Simulation summary

AgSe (R-3m) / r2SCAN / total magnetic moment per atom: 0.00 μ_B/atom
monoclinic Lu₂WO₆ (No. 13) / r2SCAN / formation enthalpy: -3.28 eV atom⁻¹
orthorhombic Ag₂B₄O₇ (No. 43) / HSE06 / formation enthalpy: -1.95 eV atom⁻¹
cubic Mg₄RhPd (No. 216) / r2SCAN / total magnetic moment per atom: 0.00 μ_B/atom
rhombohedral HfTi₃Nb₂Mo₂ (No. 160), (0001) face / r2SCAN / surface energy γ: 2.38 J m⁻²
Se2S (C2), temperature: 600, bands: hse06, carriers: holes, doping: 19 / strained cells' stresses (r²SCAN+rVV10) / longitudinal elastic constant supplied to AMSET: 33 GPa
rhombohedral Al₆WO₁₂ (No. 148) / HSE06 / volume: 8.8 Å³/atom
tetragonal CdV₂O₄ (No. 88) / r²SCAN+U / volume: 11.8 Å³/atom; vs experiment: CdV2O4 (Fd-3m): volume 11.74 Å³/atom (diffraction)